DFT results

| crystal | symmetry | case | theory | remark | result | lab value |
|---|---|---|---|---|---|---|
| triclinic Al2As3In6P5 | P1 | Fe_Al (next to 2 As and 2 P), 1 in 4 | r2SCAN | - | computed widest band gap in the vicinity of the Fermi level 0.403 eV; computed energy separation between the highest filled and lowest empty states 0.403 eV | - |
| trigonal AlGa2InP4 | P3m1 | neutral V_Ga (site 1 of 2), 32-atom cell | vdW-DF-C09 | doubtful | computed widest band gap in the vicinity of the Fermi level 0.877 eV | - |
| rocksalt silver(I) bromide | Fm-3m | Cl_Br, 1 in 16 | r2SCAN | - | computed widest band gap in the vicinity of the Fermi level 1.271 eV; computed energy separation between the highest filled and lowest empty states 1.271 eV | undoped AgBr (Fm-3m): band gap 2.5 eV (powder, UV-vis diffuse reflectance) |
| tetragonal MgO2V | I4_1/amd | Sr_Mg, 1 in 8 | LAK | - | computed widest band gap in the vicinity of the Fermi level 1.074 eV; computed energy separation between the highest filled and lowest empty states 1.074 eV | - |
| Bi4V2O11 | P-1 | Ge substituting for Bi (site 1 of 2), 1 in 8 | PBE0 | - | computed widest band gap in the vicinity of the Fermi level 3.148 eV; computed energy separation between the highest filled and lowest empty states 3.148 eV; net magnetic moment of the simulation cell (spin only) 1 μ_B; maximum local spin moment 0.756 μ_B | - |
| NaLiY2F8 | Cmcm | neutral F vacancy (next to 2 Y), 24-atom cell | r2SCAN | - | computed widest band gap in the vicinity of the Fermi level 5.675 eV; computed energy separation between the highest filled and lowest empty states 0.897 eV | - |
| orthorhombic InN4ScY2 | Pmm2 | - | GW (G0W0@r²SCAN) | - | computed widest band gap in the vicinity of the Fermi level 1.250 eV; computed energy separation between the highest filled and lowest empty states 1.250 eV | - |
| MgCd2SeTe2 | Imm2 | Al substituting for Cd (next to 2 Se and 2 Te), 1 in 10 | HSE06 | - | computed widest band gap in the vicinity of the Fermi level 1.685 eV; computed energy separation between the highest filled and lowest empty states 0.000 eV | - |
| monoclinic AsHRb2Zn | P2_1/m | - | HSE06 | - | computed widest band gap in the vicinity of the Fermi level 2.271 eV; computed energy separation between the highest filled and lowest empty states 2.271 eV | - |
| lithium niobate-type magnesium metatitanate | - | - | PBEsol | - | computed widest band gap in the vicinity of the Fermi level 3.473 eV; computed energy separation between the highest filled and lowest empty states 3.473 eV | MgTiO3 (geikielite, R-3): band gap 3.7 eV |
| Bi4Si3O12 | I-43d | Co substituting for Bi, 1 in 8 | r²SCAN+rVV10 | - | computed widest band gap in the vicinity of the Fermi level 2.418 eV; computed energy separation between the highest filled and lowest empty states 0.954 eV | undoped Bi4Si3O12 (I-43d): optical gap 4.35 eV (single crystal, transmission cut-off wavelength) |
| delafossite copper gallium oxide | R-3m | Ru_Ga, 25% Ru | DD-RSH-CAM | - | computed widest band gap in the vicinity of the Fermi level 2.813 eV; computed energy separation between the highest filled and lowest empty states 2.813 eV; net magnetic moment of the simulation cell (spin only) 1 μ_B; maximum local spin moment 0.922 μ_B | undoped CuGaO2 (R-3m): band gap 2.55 eV (powder, optical absorption) |
| rhombohedral FeLa2LiO6 | R-3 | - | HLE17 | not the ground state | computed widest band gap in the vicinity of the Fermi level 1.105 eV; computed energy separation between the highest filled and lowest empty states 1.105 eV | - |
| rhombohedral Cr3GaMn2S8 | R-3m | - | r2SCAN | - | computed widest band gap in the vicinity of the Fermi level 0.452 eV; computed energy separation between the highest filled and lowest empty states 0.452 eV | - |
| scheelite-type yttrium orthovanadate | - | Li_V, 1 in 8 | HSEsol | - | computed widest band gap in the vicinity of the Fermi level 2.688 eV; computed energy separation between the highest filled and lowest empty states 2.688 eV; net magnetic moment of the simulation cell (spin only) 4 μ_B; maximum local spin moment 0.801 μ_B | undoped YVO4 (I41/amd): band gap 3.5 eV |
| tetragonal BCu2InS4 | I-4 | - | PBEsol+D3(BJ) | - | computed widest band gap in the vicinity of the Fermi level 1.124 eV; computed energy separation between the highest filled and lowest empty states 1.124 eV | - |